Computed values

NaGaGe (P6₃/mmc) was studied in HSE06, where its theoretical bandgap equals 0.68 eV.
Within GW (G0W0 from r2SCAN), In3AlP4 (R3m) is found to have a theoretical bandgap of 1.84 eV. Experiment gives In3AlP4 (alloy, P63mc) a band gap of 2.05 eV (nanostructure, 300 K, cathodoluminescence).